DFT results

BaCu2O2 (#141), under biaxial strain of +3% in the (110) plane by HSE06 hybrid DFT -> lattice parameter a 5.738 Å, lattice parameter c 10.36 Å, D_calc 5.782 g/cm³, nearest-neighbor distance averaged over all atoms 2.024 Å, minimum first-shell distance around O 1.851 Å, d_max from O to its first coordination shell 1.851 Å [experimental value: unstrained BaCu2O2 (I41/amd): a = 5.722, c = 10.064 Å (diffraction)]
PtNb2Se6 (#12) by r2SCAN+D3(BJ) -> atomic volume 22.0 Å³ per atom
NaAlSiTe4 (#82) by vdW-DF-C09 -> incompressibility 16 GPa
PuSe2 (P4/nmm) by M06-SX -> theoretical E_g 0.00 eV
LuSF (R-3m), +3.38% shear strain between [0001] and [11-20] by HSE06 hybrid DFT -> theoretical E_g 3.34 eV
Sn2PtTe6 (P-3m1), -3.6% biaxial strain in the (10-10) plane by r2SCAN+rVV10 (remark: doubtful) -> E_strain 15.24 meV per atom
C9H8ClNO3 (#2) by GW (G0W0 from r2SCAN) -> theoretical minimum direct band gap 5.830 eV
PbRhO3 (#194) by WC -> atomic volume 13.2 Å³ per atom